Calculated properties

We ran DFT (PBE) on PbCaFeTaO6 in F-43m (at p = 6 GPa) (remark: doubtful) and found that its largest spin moment on one atom is 0.838 μB.
When monoclinic ZrO2 (-0.8% (010) biaxial strain) is calculated with DFT (PBEsol) (remark: doubtful), the electron effective mass is 1.27 electron masses.
We ran Stillinger-Weber (force field) on Cd4HgS5 in Imm2 (remark: without LO-TO splitting) and found that its highest zone-center phonon is 378 cm⁻¹.
When Ba4PtO6 in R-3c is calculated with SevenNet-l3i5 (machine-learned potential), the volume is 18.3 Å³ per atom. When Ba4PtO6 (R-3c) is measured, the volume is 17.26 Å³/atom (diffraction).
When MgZnO2 in R-3m (-1.5% (0001) biaxial strain) is calculated with DFT (PBEsol), the computed smallest direct gap is 2.974 eV. In experiments on MgZnO2 (alloy, P63mc), the band gap is 4.5 eV (film).
When SrPbAsBr in Pmm2 is calculated with PET-MAD-S 1.6+D3(BJ) (machine-learned potential) (remark: without LO-TO splitting), the highest zone-center phonon is 183 cm⁻¹.
We ran PET-OMAD-S (machine-learned potential) on body-centered cubic Nb (+1.5% biaxial strain parallel to (001), zero out-of-plane strain) and found that its energy relative to the unstrained cell is 7.610 meV/atom and its mean in-plane stress, positive in tension is 4.508 GPa.
We ran DFT (PBEsol) on YSc2InN4 in Pmm2 (+2% biaxial strain parallel to (001), zero out-of-plane strain) and found that its computed band gap is 0.67 eV.